DFT results

Q: What does PET-OMat-S (machine-learned potential) give for ZrTiNi (P4/nmm, no. 129) (on the lattice of ZrTiPd) (remark: doubtful: it relaxed to a cell whose proportions differ from the given one's by over 8%)?
A: The lowest ω_opt(Γ) (< 0 if imaginary) is 57.79 cm⁻¹.

Q: What does r²SCAN give for LiCa2SbO (P4/mmm, no. 123)?
A: The atomic volume is 19.9 Å^3/atom.

Q: What does HSE06 give for V6NbMo (Amm2) (remark: doubtful: it includes the strain energy of another functional's geometry)?
A: The heat of formation is 0.00 eV atom⁻¹.

Task: estimate the r²SCAN result for Bi2In2SO5 (P1).
Answer: average high-frequency dielectric constant 6.177 and polarization-averaged long-wavelength refractive index 2.485

Task: estimate the r2SCAN+rVV10 result for Hf2ZrCo3Zn3In3 (Imm2, no. 44).
Answer: formation energy referenced to the F-43m phases of ZrCoZnIn and HfCoZnIn -0.330 meV per atom

Q: What does HSE06 give for WMoSi2C4 (P3m1, no. 156) (+2% uniaxial strain along [0001], other dimensions held)?
A: The density of states N(E) averaged over approximately E_F ± 0.2 eV is 0.260 states/eV per atom, the E_strain is 7.454 meV per atom and the axial stress under uniaxial loading (tensile positive) is 10.42 GPa.

Task: estimate the r²SCAN result for La6InAgZn4 (I4/mmm, no. 139).
Answer: density 6.639 g/cm³, nearest-neighbor distance averaged over all atoms 3.267 Å, cell parameter a 5.367 Å, c 22.88 Å and mean radius of the first coordination shell around the lanthanum site 3.471 Å

Task: estimate the LDA result for TlCuS (P4/nmm, no. 129) (remark: without LO-TO splitting).
Answer: highest Γ-point phonon frequency 280 cm⁻¹

Q: What does r²SCAN give for CaMgSbH (P4/nmm, no. 129)?
A: The atomic volume is 21.1 Å^3/atom.

Task: estimate the r2SCAN+rVV10 result for ScNbMn2 (P4/mmm).
Answer: density of states N(E) averaged over approximately E_F ± 0.2 eV 1.174 states/eV per atom, average Fermi velocity 2.669 10⁵ m/s, spin polarization near the Fermi level -38.65 % and largest single-site spin moment (m_max) 3.317 Bohr magnetons

In the lab, SiO2 (P3121) shows a volume of 12.58 Å³/atom (diffraction).
Q: What does non-SCC DFTB (tight binding) give for SiO2 (P21, no. 4)?
A: The atomic volume is 13.9 Å^3/atom.

Task: estimate the r²SCAN result for BeGaAlTe4 (I-4, no. 82).
Answer: calculated E_gap 1.35 eV